[r2SCAN+U] MgFeCr4O8 (#216): energy of formation = -2.39 eV/atom
[r2SCAN+rVV10] CsHg2Br5 (#11): volume = 33.7 Å³/atom; vs experimental value: volume 35.19 Å³/atom (diffraction)
[r2SCAN+U] maricite-type NaFePO4: net moment = 0.00 μB/atom
[r2SCAN+U] Mn2VO5 (#15): density = 4.06 g/cm³
[r²SCAN] SrPd5Ge3 (#63): density = 8.42 g/cm³, cohesive energy = 4.40 eV/atom, states at Fermi level = 0.40 per eV per atom
[r²SCAN] CoIrGe2 (#31): bulk modulus = 153 GPa
[r²SCAN] BaMnO2 (Ima2): density = 5.45 g/cm³, energy above competing phases = 172 meV/atom, cohesive energy = 4.99 eV/atom
[r²SCAN] Ru6IrB3 (#186): net moment = 0.00 μB/atom